Simulation summary

When GeH₃F₂NOS (P1̄, #2) (at 0.5 GPa) is calculated with HSE06+D3 (remark: doubtful), the directional harmonic mean hole mass ⟨1/mh*⟩⁻¹ is 3.856 m₀. We ran DFT-PBEsol on ZnAl4As4S (R3m) (-2.4% biaxial strain in the (0001) plane) and found that its average electron effective mass is 0.33 m₀. When Cu4BeZnGe2Se6Te2 (Pm) (+1.6% biaxial strain in the (001) plane, other dimensions held) is calculated with DFT-PBEsol, the strain energy per atom is 4.994 meV per atom and the mean biaxial stress (tension positive) is 2.312 GPa. When Al₅RuCoTa (Pmm2, #25) is calculated with MACE-MPA-0 (machine-learned potential) (remark: doubtful: it relaxed to a cell whose proportions differ from the given one's by over 8%), the atomic volume is 14.4 A^3/atom. When HgLi₂SiS₃Se (Cm, #8) is calculated with DFT-HSE06, the average electron effective mass is 0.24 m₀. When C₂₄H₂₀Si (P4̄2₁c, #114) ((110) biaxial strain, ε∥ = +1%, ε⊥ = 0) is calculated with HSE06+D3, the average nearest-neighbor distance ⟨dNN⟩ is 1.129 Å, the d_min(H–first shell) is 1.082 Å and the longest center-to-vertex distance in the H coordination polyhedron is 1.085 Å. When Lu2Co3NiSi4 (C222) is calculated with DFT-r2SCAN, the calculated Eg is 0.00 eV. When ZnTi₂N MAX phase is calculated with DFT-PBEsol, the C33 is 262.1 GPa, the C44 is 88.55 GPa, the Hill-averaged Poisson ratio is 0.232, the polycrystalline longitudinal sound velocity is 7.045 km/s, the transverse sound velocity vt of the polycrystalline aggregate is 4.162 km/s and the θD from the mean sound velocity is 587.5 K. We ran EAM (force field) on MoAu5 (P2/m) (-0.8% biaxial strain in the (001) plane) and found that its strain energy per atom is 0.460 meV per atom and its mean biaxial stress (tension positive) is -0.550 GPa. We ran PET-OMat-S (machine-learned potential) on MgCa₃Ge₆ (Pm, #6) and found that its formation energy from the elements is -0.25 eV atom⁻¹. We ran DFT-PBEsol on IrNa₄S₄ (C2/m, #12) (remark: not the ground state) and found that its incompressibility is 26 GPa. When Ga₃CoSc₃Ge₂ (P6̄2m, #189) (+1.5% uniaxial deformation along [11̄00]) is calculated with DFT (LDA), the mean density of states in a window of roughly ±0.2 eV centred on EF is 0.338 states/eV per atom. Measurements on Li3PO4 (Pmn21) find a = 6.115, b = 5.239, c = 4.855 Å (diffraction, on the paper's own axes) and a density of 2.46 g/cm³ (lithiophosphate, measured specific gravity). We ran DFT-PBEsol on beta-Li₃PO₄ and found that its unit cell dimension a is 6.097 Å, its lattice parameter b is 5.229 Å, its c lattice constant is 4.842 Å, its D_calc is 2.491 g/cm3, its average nearest-neighbor distance ⟨dNN⟩ is 1.693 Å and its d_min(P–first shell) is 1.552 Å. We ran MACE-MPA-0 (machine-learned potential) on TiZr₃Se₈ (Cmmm, #65) and found that its lowest q = 0 optical phonon frequency ν_opt (minus sign if imaginary) is 12.67 cm-1. When GaCo₂Nb₂P (I4̄2d, #122) is calculated with DFT-HSE06, the calculated Eg is 0.98 eV. We ran DFT-HSE06 on Ni₃PtS₆ (R3̄, #148) (R3̄ site ordering, fraction of unlike pairs = 12%) (remark: doubtful: it includes the strain energy of another functional's geometry) and found that its formation energy from the elements is -0.25 eV atom⁻¹.